{"formula": "Sc3C2", "sg": "R-3c", "xc": "r²SCAN+SOC", "cell volume per atom [Å³ per atom]": 15.2}
{"formula": "SrO2", "sg": "C2/c", "xc": "DFT-PBEsol", "cell volume per atom [Å³ per atom]": 14.8, "observed": "SrO2 (I4/mmm): volume = 13.76 Å³/atom (diffraction)"}
{"formula": "K2N3Br", "sg": "P4/mbm", "xc": "revTPSS", "cell volume per atom [Å³ per atom]": 22.2}
{"formula": "HgSiF6", "sg": "R-3", "xc": "DFT-HSE06", "cell volume per atom [Å³ per atom]": 13.5}